DFT results

formula	symmetry	system	theory	result	experiment
PtIrSi₂	Pmn2₁, #31	ε_biax = -2% in the (001) plane	DFT (PBE)	density of states within about 0.2 eV of the Fermi level 0.139 states/eV per atom; energy relative to the unstrained cell 13.66 meV/atom; mean in-plane stress, positive in tension -7.510 GPa	-
GeSi₃C₃Sn	Pm, #6	ε_biax = -1.6% in the (010) plane	PBE+D3(BJ)	density of states within about 0.2 eV of the Fermi level 0.060 states/eV per atom	-
NbMo3C2N2	P3m1	+1.6% uniaxial strain along [11-20]	DFT (r2SCAN)	density of states within about 0.2 eV of the Fermi level 0.321 states/eV per atom	-
LaHg₂	P6/mmm, #191	-	revPBE	density of states within about 0.2 eV of the Fermi level 0.763 states/eV per atom; mean Fermi velocity 5.074 10⁵ m/s	-
LiZnAuSn	F-43m	on the lattice of LiScAuSn	DFT (LDA)	density of states within about 0.2 eV of the Fermi level 0.279 states/eV per atom; mean Fermi velocity 9.928 10⁵ m/s	-
Pt	-	-	DFT (PBE)	density of states within about 0.2 eV of the Fermi level 1.881 states/eV per atom; mean Fermi velocity 4.051 10⁵ m/s; shear modulus (Hill average) 55.56 GPa; Young's modulus (Hill average) 155.2 GPa; elastic constant C12 220.4 GPa; elastic constant C44 65.23 GPa	shear modulus = 61 GPa (polycrystal, 291 K, pure, cast), Young's modulus = 168 GPa (isotropic), C12 = 245.8 GPa (single crystal, 300 K, inelastic X-ray scattering), C44 = 76.5 GPa (single crystal, 300 K)
NbSe₂	-	2D form, under an in-plane biaxial strain of -0.75%	DFT (LDA)	density of states within about 0.2 eV of the Fermi level 0.897 states/eV per atom; energy relative to the unstrained cell 1.462 meV/atom; mean in-plane stress, positive in tension -0.954 N/m	-
MoCrSi₂	P2₁, #4	-	DFT (PBEsol)	density of states within about 0.2 eV of the Fermi level 0.891 states/eV per atom	-